First-principles data

crystal & space group & case & method & remark & result & measured \\
\hline
Na2CuCl3 & I4/mmm & - & GGA-PBEsol & - & bulk modulus 33 GPa & - \\
HfTaGe & I4/mmm, #139 & Pb$_{\mathrm{Ge}}$ center, 1 out of 10 & v2-sregTM & - & density of states within about 0.4 eV of the Fermi level 0.463 states/eV per atom & - \\
CsYHgSe$_{3}$ & Cmcm, #63 & (110) facet, t$_{film}$ = 8.1 Å & r²SCAN & - & surface energy 0.33 J/m² & - \\
SrCaAuSi$_{3}$ & Fmmm, #69 & neutral Sr$_{\mathrm{Ca}}$ center, 24-atom supercell & r²SCAN & - & mean outward shift of the defect site's first shell of neighbours 0.027 Å; largest shift of a host atom 0.042 Å & - \\
Sr$_{5}$O$_{4}$ & I4/m, #87 & Ba$_{\mathrm{Sr}}$ center (5-fold site), 1 out of 20 & r²SCAN & - & substitution energy 0.54 eV & - \\
BeZnSe2 & Pmc21 & neutral Zn-on-Be antisite, 32-atom cell, from the pure elements & HSE & - & formation energy 0.17 eV & - \\
MoPt6Ni5 & Immm & - & r²SCAN & doubtful & formation energy -0.18 eV per atom & - \\
CoPt & P$\bar{3}$m1, #164 & (10$\bar{1}$0) facet, t$_{film}$ = 4.6 Å & GGA-PBEsol & doubtful: the cells may differ in a second way, such as a distortion that only some of them made, so their differences needn't come from the stated change & surface energy 1.99 J/m² & - \\
Ga$_{3}$AlAs$_{2}$Sb$_{2}$ & Pm, #6 & Zn$_{\mathrm{Ga}}$ center (site 3 of 3), 1 out of 12 & DFT-LDA & - & theoretical gap between filled and empty levels 0.000 eV & - \\
Cs$_{2}$SrCdAs$_{2}$ & P$\bar{4}$m2, #115 & Ge$_{\mathrm{As}}$ center, 1 out of 16 & PBEsol+D3(BJ) & - & net spin moment of the cell 1 μB; largest spin moment on one atom 0.649 μB & - \\
Ta$_{3}$W$_{2}$ & I4/mmm, #139 & - & TM & - & density of states within about 0.4 eV of the Fermi level 0.927 states/eV per atom & - \\
Ti$_{5}$In & Amm2, #38 & (010) facet, t$_{film}$ = 7.3 Å & HSE & - & density of states within about 0.2 eV of the Fermi level 0.666 states/eV per atom & - \\
Re$_{2}$SeTe$_{3}$ & P$\bar{1}$, #2 & neutral V$_{\mathrm{Se}}$ center, 36-atom supercell & DD-RSH-CAM & - & theoretical widest gap near the Fermi level 0.449 eV; theoretical gap between filled and empty levels 0.449 eV & - \\
HoTiGe & P4/nmm, #129 & - & r²SCAN & - & density of states within about 0.2 eV of the Fermi level 0.736 states/eV per atom; spin polarisation near the Fermi level -0.60 %; largest spin moment on one atom 4.093 μB & ordered moment = 10 μB (for Ho, 2 K, neutron powder diffraction) \\
Cu$_{4}$Bi$_{4}$Hf$_{2}$O$_{8}$SeS$_{3}$ & Amm2, #38 & - & r²SCAN & - & electron effective mass 0.27 electron masses & - \\
Mo$_{3}$WOs$_{2}$Te$_{8}$ & P1, #1 & - & mBEEF & doubtful: it includes the strain energy of another functional's geometry & formation energy -0.24 eV per atom & - \\